IrRh3 in I4/mmm, (100) face, slab thickness = 9.5 Å by r²SCAN+SOC → surface energy 2.78 J/m2
SrLaCu2As2 in P-3m1 by PBEsol (remark: without LO-TO splitting) → top optical phonon 229 cm-1
Pt8Ag in P-31m, (0001) face, slab thickness = 20.4 Å by EAM (force field) → surface energy 2.31 J/m2
Sr4Cu2Al3 in C2/m, (010) face, slab thickness = 6.0 Å by HSE06 → work function 2.61 eV
Li2CaAg2As2 in R-3m, (10-11) face, slab thickness = 3.7 Å by HISS (remark: doubtful) → electron affinity 3.16 eV
MgCu4Zn3 in P4/mmm, neutral Cu vacancy, 32-atom cell, from the pure elements by PBEsol → defect formation energy 0.43 eV
La2Lu4IrTe2 in Amm2 by optPBE-vdW (remark: doubtful: the cell and its end members may not have kept one structure) → energy of mixing from La6IrTe2 and Lu6IrTe2 in the P-62m structure 110.0 meV/atom
Pd6BBi2 in Fm-3m, (111) face, slab thickness = 19.3 Å by PBEsol → work function 4.60 eV
SrV2P4O14 in P-1, Cl_O defect (site 5 of 7), 1/28 substitution by r2SCAN (remark: doubtful: two programs disagree under PBEsol) → net spin moment of the cell 9 μB
Ag2NiGaF8 in Cmmm, (010) face, slab thickness = 7.4 Å by PBEsol → density of states within about 0.2 eV of the Fermi level 0.437 states/eV per atom, spin polarisation near the Fermi level -24.66 %, largest spin moment on one atom 1.263 μB
Sc4RhZnGa2 in R-3m, neutral V_Zn defect, 32-atom host supercell, chemical potentials taken from the elemental phases by SevenNet-0 (machine-learned potential) → defect formation energy 1.10 eV
TiTa2Te4 in C2/m, (110) face, slab thickness = 10.4 Å by optPBE-vdW → work function 4.61 eV
HgZnSe2 in I-42d, (110) face, slab thickness = 4.2 Å by PBEsol → electron affinity 3.94 eV
Zr2AuAg in I4/mmm, (100) face, slab thickness = 4.2 Å by r2SCAN → surface energy 1.45 J/m2
V4CrMn in P4/mmm, (110) face, slab thickness = 4.1 Å by r²SCAN+rVV10 → surface energy 3.39 J/m2
EuZnCuGa2 in I212121 by r2SCAN → net moment 1.39 μB/atom
HgRhF6 in R-3 by r2SCAN → lattice constant a 5.146 Å, lattice constant c 14.64 Å; vs measured: a = 5.133 Å (LiSbF6 type)
HfUN2 in P4/mmm by LDA → density of states within about 0.4 eV of the Fermi level 0.866 states/eV per atom, shear modulus (Hill average) 138.2 GPa, Young's modulus (Hill average) 356.1 GPa, energy of mixing from UN and HfN in the Fm-3m structure -16.37 meV/atom, Poisson's ratio (Hill average) 0.288, longitudinal speed of sound in a polycrystal 5.587 km/s
RbAuBr4 in P21/c, (001) face, slab thickness = 17.5 Å by r2SCAN → electron affinity 5.38 eV
In2AlAs3 in P63mc by HSE06 → calculated widest gap near the Fermi level 1.008 eV, calculated gap between filled and empty levels 1.008 eV
Pb2GeSe4 in Ama2 by PET-OMAD-S (machine-learned potential) → elastic Debye temperature 132.5 K
LuCoH3 in Cmcm, (100) surface, 3.5 Å film by r2SCAN → net moment 0.20 μB/atom
Sn4PtS9Se in Cm by HSE06+D3(BJ) → calculated band gap 2.11 eV
ScTiSi, (001) film, about 7 Å thick (on the ordered crystal's own axes), with Zr for the outermost Sc by HSE06 → calculated band gap 0.00 eV
BaTiO3 in Amm2, Ir substituting for Ti, 1 in 6 by MS1 → net spin moment of the cell 1 μB, largest spin moment on one atom 0.581 μB
ZrSe3 in P21/m by r²SCAN+D3(BJ) → calculated widest gap near the Fermi level 0.623 eV, calculated gap between filled and empty levels 0.623 eV; vs measured: optical gap 1.1 eV (for indirect transitions, at room temperature, from a Tauc plot of absorption, on a single crystal)
AuAg8In3 in P3m1, Cd substituting for Ag (site 7 of 8), 1 in 32 by r2SCAN (remark: doubtful) → density of states within about 0.4 eV of the Fermi level 0.230 states/eV per atom
TiPtAl in P63/mmc, neutral V_Ti defect, supercell size: 36 atoms by r2SCAN → density of states within about 0.4 eV of the Fermi level 0.688 states/eV per atom
ErV17B12 in P4/m by PBEsol → lattice constant a 5.745 Å, lattice constant c 9.010 Å
HfCu4Al in F-43m by r2SCAN → lattice constant a 6.881 Å
Nb2MoSe6 in C2/m, two-dimensional (2D) nanosheet, number of layers: 2 by r2SCAN → work function 5.39 eV
Hf2GaN in P63/mmc by PBEsol → density of states within about 0.2 eV of the Fermi level 0.296 states/eV per atom, shear modulus (Hill average) 106.6 GPa, Young's modulus (Hill average) 264.8 GPa, elastic constant C11 308.7 GPa, elastic constant C12 94.71 GPa, elastic constant C13 115.4 GPa